Computed values

| Compound | Space group | System | Theory | Remark | Result | measured |
|---|---|---|---|---|---|---|
| ordered Mg0.5Hg0.5S | R3m, #160 | - | PBEsol | doubtful | mean electronic relative permittivity 6.918; long-wavelength refractive index (mean over directions) 2.630 | - |
| copper nickel lead sulfide (Cu2NiPbS4) | I-4, #82 | - | SevenNet-0 (machine-learned potential) | without LO-TO splitting | highest zone-center phonon frequency 288 cm⁻¹ | - |
| bismuth ruthenium lanthanum oxide (BiRuLa2O6) | R3, #146 | - | WC | - | net magnetic moment 0.10 μB per atom | - |
| ordered Ge0.25Si0.75 | P3m1, #156 | ε_biax = +2% in the (10-10) plane | GFN1-xTB (tight binding) | - | energy relative to the unstrained cell 8.742 meV/atom; mean in-plane stress, positive in tension 3.005 GPa | - |
| Ga4AlAs5 | I-4m2 | - | PBE | - | formation energy -0.38 eV per atom | - |
| sodium lithium mercury telluride (NaLiHgTe2) | P-4m2, #115 | - | r2SCAN | doubtful: it includes the strain energy of another functional's geometry | formation energy -0.66 eV per atom | - |
| ordered Ta0.5Nb0.5MoSe4 | - | 2D slab | PBEsol | - | work function 5.52 eV | - |
| gallium selenide | C2/m, #12 | - | LDA | doubtful: it relaxed to a cell whose proportions differ from the given one's by over 8%; without LO-TO splitting | highest zone-center phonon frequency 302 cm⁻¹ | GaSe (hexagonal layered, epsilon or beta polytype, P-6m2): highest zone-centre phonon 308.5 cm⁻¹ (single crystal, Raman scattering) |
| scandium zinc indium carbide (ScZnInC2) | P-4m2, #115 | - | PBEsol | - | lattice constant a 3.765 Å; lattice constant c 5.287 Å; density 5.520 g/cm³; mean distance to the nearest neighbour 2.242 Å | - |
| ordered MgSn0.5Si0.5N2 | I-4, #82 | ε_biax = -1.5% in the (100) plane | PET-OMat-S (machine-learned potential) | - | volume 12.3 Å³ per atom | - |
| Ca1 Cd1 Ge1 P2 | P6_3mc, #186 | uniaxial strain ∥ [11-20]: +2% | PBEsol | - | lowest optical phonon at the zone centre (negative if imaginary) 33.45 cm⁻¹ | - |
| MgHgZn2Te4 | P-4m2 | - | PBEsol | - | mean electron effective mass 0.06 electron masses | - |
| cubic tantalum carbide | - | - | PBE | - | bulk modulus 326 GPa | bulk modulus 330 GPa |
| Pd-Ni compound PdNi | P-3m1, #164 | - | r2SCAN | - | net magnetic moment 0.54 μB per atom | - |
| SrHfO3 | P4/mbm | - | PBE | - | volume 13.9 Å³ per atom | - |
| ordered In0.5Ga1.5O3 | R3, #146 | ε_biax = -1.6% in the (0001) plane | PBEsol | - | energy relative to the unstrained cell 7.580 meV/atom; mean in-plane stress, positive in tension -7.007 GPa | - |